Simulation summary

1. hexagonal SrPd3Ga2 in P6/mmm: DFT-r2SCAN flat-surface solar absorptance 37 %, plasmonic FOM (−Re ε/Im ε) at 800 nm 0.77, reflectance at 800 nm 67 %, T_vis (daylight, 10 nm thick film) 37 %, reflectance contrast between polarisations at 800 nm 29 points
2. cubic perovskite CsCaCl3 in Pm-3m: r2SCAN+rVV10 net magnetic moment μ 0.0 Bohr magnetons per atom
3. zinc-blende InP in F-43m: r2SCAN+rVV10 with independent particles and G0W0's gap, where absorption reaches 1 per μm E(α = 1 μm⁻¹) 1.49 eV
4. rhombohedral Ti4ON3 in R-3m: r2SCAN with the coupling to phonons electronic specific heat coefficient γ calculated with r2SCAN 15.62 mJ/(mol K²)
5. monoclinic Ge2TeSe in P21/m: r2SCAN+rVV10 density 5.60 g/cc, ΔE vs. competing phases 58 meV/atom, crystal binding energy relative to isolated atoms 3.43 eV per atom
6. orthorhombic Ag2S in Cmcm: DFT-r2SCAN heat of formation -0.1 eV per atom; vs expt.: Ag2S (α): formation enthalpy -32.6 kJ/mol (298.15 K)
7. tetragonal Hg2ICl in I4mm: HSE06+D3 atomic volume 31 Å3/atom
8. trigonal TaPb4Se2 in P-3m1: r2SCAN+rVV10, from the Fermi surface directionally averaged Drude plasma energy 5.58 eV
9. hexagonal Th2AgSi3 in P-6m2: DFT-PBEsol electrical resistivity due to phonon scattering at 300 K along the least resistive direction 11.35 μΩ·cm, ρ_max/ρ_min over crystal directions 5.24, phonon-limited electrical resistivity at 77 K from the Ziman formula 1.99 μΩ·cm, phonon-limited temperature coefficient of resistivity α (300 K) 0.39 % per K, Drude relaxation time at 300 K 19.0 fs, ħω_p (PBEsol) 4.07 eV
10. wurtzite LiCl: DFT-r2SCAN density 1.72 g/cc, ΔE vs. competing phases -2016 meV/atom, crystal binding energy relative to isolated atoms 3.51 eV per atom; vs expt.: LiCl (NaCl type, Fm-3m): cohesive energy 3.58 eV per atom; LiCl (rock salt, Fm-3m): density 2.068 g/cm³ (295 K, X-ray density)
11. orthorhombic CsSnBr2F in Cmcm: DFT-r2SCAN theoretical smallest direct band-gap energy Eg,dir 2.71 eV
12. monoclinic SbSeBr in C2/m, nonmagnetic calculation: r2SCAN+rVV10 heat of formation -0.5 eV per atom
13. SrPtH4 in Immm: DFT-r2SCAN net magnetic moment μ 0.0 Bohr magnetons per atom
14. tetragonal NbGa2Al in I-4m2: DFT-PBEsol bulk resistivity at room temperature 21 μΩ·cm
15. hexagonal SrSnN2 in P63/mmc: DFT-r2SCAN net magnetic moment μ 0.0 Bohr magnetons per atom
16. orthorhombic CaPbTi2O6 in Amm2: DFT-HSE06 theoretical smallest direct band-gap energy Eg,dir 3.71 eV
17. tetragonal HfH in P42/mmc, element: H: a learned potential, harmonic, on a structure that the potential relaxed and DFT didn't lowest Γ-point optical phonon frequency from a machine-learned potential (negative if imaginary) 113 cm-1, maximum phonon frequency at Γ from a machine-learned interatomic potential (no NAC) 1388 cm-1, phonon ω_min over cell-doubling q (ML potential, < 0 if imaginary) 60 cm-1, most negative phonon frequency (MLIP, 0 if no imaginary modes) 0 cm-1, MLIP maximum phonon frequency 1399 cm-1, mean phonon frequency ⟨ω⟩ (MLIP) 711 cm-1
18. orthorhombic ZnGaSnP3 in C2221: a calculation of effective masses (r2SCAN on HSE06's structure, without spin-orbit coupling) average hole effective mass 0.42 m_0, electron density-of-states effective mass 0.17 m_0, lightest principal electron mass 0.15 m_0, heaviest principal electron mass 0.24 m_0, energy separation to the next conduction band at the CBM 0.11 eV, density of states effective mass of holes mdh 0.95 m_0
19. trigonal YBeBr in P-3m1: r2SCAN+rVV10 energy per unit area required to peel a layer from the bulk 14.2 meV/Å^2
20. tetragonal MgCdIn in P4mm: DFT-r2SCAN flat-surface solar absorptance 11 %, plasmonic FOM (−Re ε/Im ε) at 250 nm 5.28, reflectance at 250 nm 87 %, T_vis (daylight, 10 nm thick film) 17 %, reflectance contrast between polarisations at 250 nm 0 points
21. GaAl2N3 in Cmc21: a calculation of effective masses (r2SCAN on HSE06's structure, without spin-orbit coupling) average effective mass of holes with the r²SCAN functional 1.15 m_0, electron density-of-states effective mass 0.29 m_0, lightest principal electron mass 0.29 m_0, heaviest principal electron mass 0.30 m_0, energy separation to the next conduction band at the CBM 1.69 eV, density of states effective mass of holes mdh 1.65 m_0
22. orthorhombic VO in Pmmn: DFT-r2SCAN largest site-resolved magnetic moment 2.05 Bohr magnetons, μ0M 0.00 T, energy gain of the FM state over the most stable alternative spin configuration -455.4 meV per magnetic atom
23. tetragonal Be2ZrF8 in I-4m2: DFT-r2SCAN heat of formation -3.7 eV per atom
24. RbNbS2 in R3m, gap: HSE06, wavelength: 589, thickness: 500: r2SCAN+rVV10 theoretical Kane energy at the minimum direct band gap 2.91 eV
25. tetragonal YNiPO in P4/nmm: DFT-PBEsol bulk resistivity at room temperature 29 μΩ·cm
26. monoclinic GaAlO3 in C2/m: a calculation of effective masses (r2SCAN on HSE06's structure, without spin-orbit coupling) average hole effective mass 3.53 m_0, electron density-of-states effective mass 0.35 m_0, lightest principal electron mass 0.32 m_0, heaviest principal electron mass 0.38 m_0, energy separation to the next conduction band at the CBM 2.32 eV, density of states effective mass of holes mdh 4.79 m_0
27. monoclinic Na2ZnNi3O8 in C2/m: r2SCAN+U atomic volume 11 Å3/atom
28. WO2Cl2 in Pmc21: DFT-HSE06 theoretical smallest direct band-gap energy Eg,dir 3.27 eV; vs expt.: WO2Cl2 (Cc): band gap 2.8 eV (UV-vis diffuse reflectance)
29. tetragonal LuZrReZn in P4mm: r2SCAN+rVV10 atomic volume 19 Å3/atom
30. rhombohedral BaSn2P2 in R-3m: r2SCAN+rVV10 density 5.30 g/cc, ΔE vs. competing phases 6 meV/atom, crystal binding energy relative to isolated atoms 3.86 eV per atom
31. hexagonal SrSi2 in P6/mmm: DFT-r2SCAN density 3.50 g/cc, ΔE vs. competing phases 65 meV/atom, crystal binding energy relative to isolated atoms 4.07 eV per atom, DOS(EF) 0.58 per eV per atom; vs expt.: SrSi2 (phase not stated): density 3.35 g/cm³ (cubic)
32. hexagonal Mo3SiP2 in P-62m, wavelength: 633, thickness: 10: r2SCAN, for the best-conducting or the mean polarisation Epl of the lowest plasmon mode (best-conducting or average polarization) 22.73 eV